Calculated properties

crystal  symmetry  system  method  remark  highest phonon wavenumber at q = 0 (without LO–TO splitting) [cm⁻¹]  expt.
ilmenite NiTiO3  R-3  -0.5% uniaxial strain along [0001]  PBEsol  not the ground state; without LO-TO splitting  659  unstrained NiTiO3 (R-3): highest zone-centre phonon = 705 cm⁻¹ (powder, Raman spectroscopy)
Ga2S2BrI  Pmm2  -  HSE06+D3(BJ)  without LO-TO splitting  364  -